Ag2MgSiSe4 (I-4); MACE-MPA-0 (machine-learned potential) (remark: without LO-TO splitting); highest phonon wavenumber at q = 0 (without LO–TO splitting) 364 cm-1
Ga4Te3S (P3m1), -1% biaxial strain in the (0001) plane; PBE0@PBE; calculated smallest direct gap 1.443 eV
WSSe (R3m); optB88-vdW; mean atomic volume 19.8 Å³/atom
InAlPAs (Pmm2); PET-MAD-S 1.6 (machine-learned potential); ΘD (elastic) 326.6 K
Ba2SrZr3O9 (P-3m1); DFT-PBE (remark: doubtful); hole effective mass (harmonic mean over directions) 1.248 m_e
Sb2Se (P4/nmm); PBE+D3(BJ); near-Fermi-level density of states (DOS, window half-width ≈ 0.2 eV) 0.443 states/eV per atom
ordered Ge0.25Si0.75O2 (P2/m), +3% equibiaxial strain in (001); DFT (LDA); calculated electronic band gap 3.13 eV
rock-salt SnTe (Fm-3m), under 1 GPa; PBE0 (remark: doubtful: the run may have ended in a false, metastable or unconverged electronic or spin state); calculated smallest direct gap 0.598 eV [expt.: SnTe (NaCl type, Fm-3m) at ambient pressure: band gap = 0.18 eV (at L)]
AlNb2C MAX phase; DFT (LDA); softest optical mode frequency at q = 0 (negative if unstable) 85.73 cm-1
ordered Mg0.5Zn0.5Te (P-4m2); PET-OMat-S (machine-learned potential); enthalpy of formation -0.66 eV atom⁻¹
Al3In5N4P4 (P3m1), +2% equibiaxial strain in (0001); DFT-r2SCAN; mean biaxial stress (tension positive) 3.330 GPa
ordered Mg0.5Zn0.5O (R3m), +0.8% equibiaxial strain in (0001); PET-MAD-S 1.6 (machine-learned potential); mean atomic volume 11.9 Å³/atom
Cu3CdS2Se2 (P3m1); PET-OMAD-S (machine-learned potential); GH 11.50 GPa; isotropic Young's modulus in the Voigt–Reuss–Hill (VRH) scheme 32.77 GPa; C11 86.21 GPa; C12 63.29 GPa; C13 60.31 GPa; C33 115.3 GPa
W2Mo2S7Se (Pm), -2.4% biaxial strain in the (001) plane, other dimensions held; PBE+D3(BJ); hole effective mass (harmonic mean over directions) 0.820 m_e; strain energy 19.70 meV per atom; mean biaxial stress (tension positive) -7.601 GPa
Sr2FeO3Cl (P4/nmm); DFT-PBEsol; calculated electronic band gap 0.00 eV
HgB2CSi (Pmn21); rev-vdW-DF2; near-Fermi-level density of states (DOS, window half-width ≈ 0.2 eV) 0.130 states/eV per atom
ordered Mg0.5Zn0.5Cl2 (C2/m); PBE+D3(BJ) (remark: doubtful); hole effective mass (harmonic mean over directions) 1.341 m_e
Ni2YGe2 (I4/mmm); revTPSS; near-Fermi-level density of states (DOS, window half-width ≈ 0.2 eV) 0.647 states/eV per atom
InGa3Se2S2 (P3m1), -0.75% biaxial strain in the (0001) plane; PBE+D3(BJ); strain energy 1.063 meV per atom; mean biaxial stress (tension positive) -0.850 GPa
Co6TaGe6 (P6/mmm); MACE-MPA-0 (machine-learned potential); enthalpy of formation -0.19 eV atom⁻¹
Pb2Cs2Cl3Br3 (Pmmm), +2.4% axial strain in the [010] direction; DFT-PBE; calculated smallest direct gap 1.558 eV [expt.: unstrained CsPbBr1.5Cl1.5 (alloy, Pnma): band gap = 2.72 eV]
NiSnV2O8 (C2/m); rSCAN; net spin moment 0.17 μB per atom
InAgAsCl (P3m1), -2% equibiaxial strain in (0001); PET-MAD-S 1.6 (machine-learned potential); mean atomic volume 27.4 Å³/atom
Ti2V2CN (I-4m2); DFT-PBEsol; enthalpy of formation -0.88 eV atom⁻¹